With HSE06, we obtain for Mn₁₃ZnSi₂₁P (C2, no. 5) a theoretical band gap of 0.83 eV.
With r2SCAN+rVV10, we obtain for KMgH3 (Pm-3m) a magnetic moment of 0.00 μB per atom.
Experimentally, Mo3Ge (Pm-3n) has a band gap of 0 eV (a metal, no gap). With r²SCAN, we obtain for A15 Mo₃Ge (Pm-3n, no. 223) a theoretical band gap of 0.00 eV.
With HSE06, we obtain for HgAsO₃ (P-31m, no. 162) a formation energy of -0.99 eV per atom.
Calculations on K2ThO3 (C2/c) with HSE06 yield a theoretical band gap of 5.26 eV.
Calculations on LiZn₂Al (P-3m1, no. 164) with r²SCAN yield a formation energy of -0.06 eV per atom.
With r²SCAN, we obtain for LiBe₃AlS₅ (P2₁, no. 4) a formation energy of -1.28 eV per atom.
With r2SCAN+rVV10, we obtain for La₂AsO₄(N₃) (P-1, no. 2) a lowest optical vibration of 61 cm⁻¹, a highest vibration at Γ, with the longitudinal shift of 2237 cm⁻¹, a total width of the hyperbolic ranges of 566 cm⁻¹ and a lowest polar vibration of 61 cm⁻¹.